Benchmark for plagionite (Pb5Sb8S17)

Band gap
- calculated, r2SCAN+rVV10: 1.62 eV
- calculated, HSE06: 2.00 eV
- expt.: 1.53 eV (powder, diffuse reflectance absorption edge)

Static dielectric constant
- calculated, r2SCAN+rVV10: 41
- expt.: 180 (295 K, at 10 GHz)

Density
- calculated, r2SCAN+rVV10: 5.5 g/cm³
- expt.: 5.56 g/cm³ (plagionite)

Volume
- calculated, r2SCAN+rVV10: 25.74 Å³/atom
- expt.: 25.46 Å³/atom (diffraction)